Calculated properties

compound, symmetry, system, lab value, functional, remark, result
NaLi3PtO4, P1, -, -, DFT (r2SCAN), -, atomic volume 11.1 A^3/atom
NiGaSe2, Pmm2, -, -, DFT (r2SCAN), -, ρ_calc 5.708 g cm⁻³; mean nearest-neighbor separation 2.350 Å
ZrPdHg2, P4/mmm, -, -, MS-PBEl, -, "near-Fermi-level density of states (DOS, window half-width ≈ 0.2 eV) 0.882 states/eV per atom"
Sb4SSe5, C2/m, -, -, DFT (r2SCAN), -, atomic volume 29.1 A^3/atom
tin niobate (SnNb2O6), C2/c, "+4.5% biaxial strain in the (001) plane, other dimensions held", unstrained SnNb2O6 (C2/c): band gap 2.4 eV, hybrid DFT (HSE06), -, computed E_gap 2.88 eV
TiNbGe2Si2, C2, -1.6% uniaxial strain along [010], -, optB88-vdW, -, atomic volume 15.6 A^3/atom
In3GaAs3Sb, Amm2, on the lattice of In3GaP3Sb, -, DFT (r2SCAN), -, computed E_g (direct) 0.458 eV
Pd2Si, P-62m, +0.75% uniaxial strain along [11-20], -, TM, -, "near-Fermi-level density of states (DOS, window half-width ≈ 0.2 eV) 0.211 states/eV per atom"
NaBiZr2O6, C2/m, -, -, DFT-PBEsol, -, atomic volume 16.5 A^3/atom
C12H14Cl2P2O8, P-1, -, -, rVV10, without LO-TO splitting, maximum zone-center phonon frequency (no LO-TO splitting) 3131 cm^-1
Y3PdNiCuSi3, P-6, +2.4% biaxial strain in the (0001) plane, -, r2SCAN+rVV10, -, atomic volume 18.0 A^3/atom
HgWF6, R-3m, -, -, hybrid DFT (HSE06), -, computed E_gap 1.64 eV